First-principles data

## TiSiO4 in Cmmm
PBE results
shear modulus (Hill average): 144.5 GPa
Young's modulus (Hill average): 359.9 GPa

## wurtzite Si<sub>0.5</sub>Ge<sub>0.5</sub> in P6<sub>3</sub>mc
GFN1-xTB (tight binding) results
shear modulus (Hill average): 37.49 GPa
Young's modulus (Hill average): 96.56 GPa
energy relative to the Cm structure: 27.69 meV/atom

## Ge3 Mo2 Si5 Ta2 in Amm2
MACE-MPA-0 (machine-learned potential) results
shear modulus (Hill average): 137.2 GPa
Young's modulus (Hill average): 333.3 GPa
Poisson's ratio (Hill average): 0.215
longitudinal speed of sound in a polycrystal: 6.603 km/s
transverse speed of sound in a polycrystal: 3.980 km/s
elastic Debye temperature: 536.4 K

## Co3 Pd2 in R-3m
PET-OMat-S (machine-learned potential) results
shear modulus (Hill average): 80.28 GPa
Young's modulus (Hill average): 208.6 GPa

## Ga1 N6 Sc5 in C2/m
PET-MAD-S 1.6 (machine-learned potential) results
shear modulus (Hill average): 150.6 GPa
Young's modulus (Hill average): 362.9 GPa
Poisson's ratio (Hill average): 0.204
longitudinal speed of sound in a polycrystal: 9.229 km/s
transverse speed of sound in a polycrystal: 5.625 km/s
elastic Debye temperature: 831.6 K

## ordered Ga<sub>0.5</sub>Al<sub>0.5</sub>As in P-4m2
PBEsol results
shear modulus (Hill average): 41.27 GPa
Young's modulus (Hill average): 103.7 GPa

## Li1 P1 Se2 in P4/mmm
PET-OMat-S (machine-learned potential) results
shear modulus (Hill average): 28.57 GPa
Young's modulus (Hill average): 74.94 GPa
energy relative to the Cc structure: 172.4 meV/atom
Poisson's ratio (Hill average): 0.312
longitudinal speed of sound in a polycrystal: 4.832 km/s
transverse speed of sound in a polycrystal: 2.527 km/s

## Ba1 C1 Te1 Zn2 in P3m1
PET-MAD-S 1.6 (machine-learned potential) results
shear modulus (Hill average): 27.62 GPa
Young's modulus (Hill average): 71.22 GPa
elastic constant C11: 79.17 GPa
elastic constant C12: 41.44 GPa
elastic constant C13: 34.73 GPa
elastic constant C33: 136.0 GPa

## Ag4 Co1 Fe3 Pt4 in Pmm2
PET-OMat-S (machine-learned potential) results
shear modulus (Hill average): 54.86 GPa
Young's modulus (Hill average): 145.7 GPa
Poisson's ratio (Hill average): 0.328
longitudinal speed of sound in a polycrystal: 4.043 km/s
transverse speed of sound in a polycrystal: 2.045 km/s
elastic Debye temperature: 275.7 K

## IrCo5 in C2/m
SevenNet-0 (machine-learned potential) results
shear modulus (Hill average): 61.45 GPa
Young's modulus (Hill average): 167.8 GPa
Poisson's ratio (Hill average): 0.366
longitudinal speed of sound in a polycrystal: 4.966 km/s
transverse speed of sound in a polycrystal: 2.286 km/s
elastic Debye temperature: 340.1 K

## K2PdC2 in P-3m1
PET-OMAD-S (machine-learned potential) results
shear modulus (Hill average): 15.64 GPa
Young's modulus (Hill average): 41.03 GPa
elastic constant C11: 36.94 GPa
elastic constant C12: 17.59 GPa
elastic constant C13: 10.60 GPa
elastic constant C33: 267.0 GPa

## Co1 F4 Ni1 in Cmmm
PET-OMat-S (machine-learned potential) results
shear modulus (Hill average): 40.31 GPa
Young's modulus (Hill average): 107.2 GPa
Poisson's ratio (Hill average): 0.329
longitudinal speed of sound in a polycrystal: 5.907 km/s
transverse speed of sound in a polycrystal: 2.980 km/s
elastic Debye temperature: 436.9 K

## cubic GeTe in Fm-3m
PBE results
shear modulus (Hill average): 41.20 GPa
Young's modulus (Hill average): 96.13 GPa
energy relative to the R3m structure: 22.20 meV/atom
measured: GeTe (R3m): shear modulus = 23.4 GPa (ultrasonic pulse-echo time of flight), Young's modulus = 50.9 GPa (resonant ultrasound spectroscopy at room temperature)

## Co1 Mn1 O6 Sr2 in P4/mmm
PET-OMat-S (machine-learned potential) results
shear modulus (Hill average): 69.26 GPa
Young's modulus (Hill average): 174.7 GPa
elastic constant C11: 191.4 GPa
elastic constant C12: 90.74 GPa
elastic constant C13: 89.61 GPa
elastic constant C33: 175.8 GPa

## ordered Sn<sub>0.3</sub>Si<sub>0.7</sub> in R3m
PBEsol results
shear modulus (Hill average): 41.19 GPa
Young's modulus (Hill average): 103.3 GPa
elastic constant C11: 125.2 GPa
elastic constant C12: 44.13 GPa
elastic constant C13: 35.97 GPa
elastic constant C33: 148.7 GPa

## As1 In1 in P6<sub>3</sub>mc, on the lattice of InSb
PBEsol results
remark: doubtful
shear modulus (Hill average): 20.31 GPa
Young's modulus (Hill average): 43.50 GPa
elastic constant C11: 46.02 GPa
elastic constant C12: 5.47 GPa
elastic constant C13: -0.16 GPa
elastic constant C33: 49.67 GPa
measured: unstrained As1 In1 (F-43m): shear modulus = 28 GPa, Young's modulus = 74 GPa